{"compound": "SrLa2Fe2O7", "space_group": "P42/mnm", "method": "r²SCAN+U", "largest atomic magnetic moment [μB]": 3.84, "net magnetization [T]": 0.00, "energy of the lowest non-ferromagnetic order relative to the ferromagnetic state [meV per magnetic atom]": -278}
{"compound": "CrNaF4", "space_group": "P-421m", "lab value": "CrNaF4 (P21/c): volume = 12.66 Å³/atom (diffraction)", "method": "r2SCAN", "V/N [Å3/atom]": 12.3}
{"compound": "sodium hydrogen selenide", "space_group": "Cc", "method": "r²SCAN, for its lowest face", "E_surf [J/m2]": 0.16}
{"compound": "nickel(II) oxide", "space_group": "Fm-3m", "lab value": "formation enthalpy = -239.7 kJ/mol (298 K, Kubaschewski thermochemical tables)", "method": "r²SCAN+U+rVV10", "heat of formation [eV/atom]": -1.23}
{"compound": "U2Fe2Sn", "space_group": "P4/mbm", "method": "r2SCAN", "density ρ [g cm⁻³]": 12.31, "energy above the lowest-energy combination of other phases [meV per atom]": 94, "atomization energy per atom [eV/atom]": 4.71}
{"compound": "Ba3Tl4O5", "space_group": "R3m", "system": "start: r²SCAN", "method": "GW (G₀W₀@r²SCAN)", "computed energy gap [eV]": 2.60}
{"compound": "CrBeN2", "space_group": "P63mc", "method": "r2SCAN", "heat of formation [eV/atom]": -0.77}
{"compound": "K2Te", "space_group": "Fm-3m", "method": "r²SCAN0", "computed energy gap [eV]": 3.80}
{"compound": "AlLiSiO4", "space_group": "Imma", "lab value": "AlLiSiO4 (β-eucryptite): formation enthalpy = -2060 kJ/mol, or -3.0494 eV/atom (single crystal, 298 K)", "method": "r2SCAN", "heat of formation [eV/atom]": -2.95}
{"compound": "BeSiS3", "space_group": "C2221", "method": "r2SCAN", "heat of formation [eV/atom]": -0.89}
{"compound": "B1 rubidium fluoride", "lab value": "band gap = 10.3 eV", "method": "r2SCAN", "minimum direct band gap in r2SCAN (starting point of the model) [eV]": 6.33}
{"compound": "AlCrVO7", "space_group": "P-1", "system": "metal: Li, role: cathode", "method": "r2SCAN", "average potential for lithium uptake down to 1.5 V [V]": 3.22, "lithium storage capacity with a lower cutoff voltage of 1.5 V [mAh/g]": 443, "relative volume change upon reaction with lithium down to 1.5 V [%]": -2}